{"compound": "Ta-Pt compound TaPt₃", "space_group": "P6₃/mmc", "method": "r²SCAN", "volume [Å³ per atom]": 16, "measured": "TaPt3 (Pmmn): volume 15.39 Å³/atom (diffraction)"}
{"compound": "Mn-Fe-Pd compound MnFe₃Pd₄", "space_group": "P4mm", "method": "r²SCAN", "formation energy [eV per atom]": -0.1}
{"compound": "Sc-Hf-Co compound Sc₉Hf₈Co₁₅", "space_group": "Fm-3m", "system": "neutral Sc vacancy (V_Sc)", "method": "r²SCAN", "change of the net moment by a vacancy [μB]": -2.31}
{"compound": "aluminum tantalum oxide Al₃TaO₇", "space_group": "P-1", "system": "(011) slab", "method": "r²SCAN", "ionization potential [eV]": 7.9}
{"compound": "promethium cadmium fluoride PmCd₂F₇", "space_group": "P6₃/mmc", "method": "r2SCAN+rVV10", "bulk modulus [GPa]": 123}
{"compound": "lanthanum niobium silicide La₂Nb₃Si₄", "space_group": "Pnma", "method": "r²SCAN", "formation energy [eV per atom]": -0.7}
{"compound": "molybdenum mercury boride MoHgB", "space_group": "Imma", "method": "PBE0", "net magnetic moment [μB per atom]": 0.0}
{"compound": "rubidium gallium germanide RbGaGe", "space_group": "P4/nmm", "method": "r2SCAN+rVV10", "net magnetic moment [μB per atom]": 0.0}
{"compound": "beta-AgAlO₂", "method": "HSE", "calculated least direct gap [eV]": 2.66, "calculated band gap with spin-orbit coupling [eV]": 2.35, "measured": "band gap 2.83 eV"}
{"compound": "ScInS2", "space_group": "R-3m", "method": "the study of doping limits (r2SCAN, against HSE06's band edges)", "p-type doping limit above the valence-band top [eV]": -0.25, "n-type doping limit below the conduction-band bottom [eV]": 0.71}
{"compound": "In3N2", "space_group": "P3m1", "method": "r2SCAN+rVV10", "bulk modulus [GPa]": 92}
{"compound": "titanium tin molybdenum oxide TiSnMoO₇", "space_group": "P2₁/m", "method": "r2SCAN+rVV10", "calculated band gap [eV]": 2.1}
{"compound": "CsRb2Cu3V2O8", "space_group": "R-3m", "method": "r²SCAN", "net magnetic moment [μB per atom]": 0.0}
{"compound": "ZrNb2C2", "space_group": "Fddd", "system": "neutral C vacancy, C-rich", "method": "r²SCAN", "formation energy [eV]": 2.1}
{"compound": "cadmium zinc beryllium selenide CdZnBeSe₃", "space_group": "C222₁", "method": "r²SCAN", "electronic permittivity by r2SCAN": 6.22}
{"compound": "Ni4GeSi", "space_group": "P21/m", "method": "r²SCAN", "volume [Å³ per atom]": 11}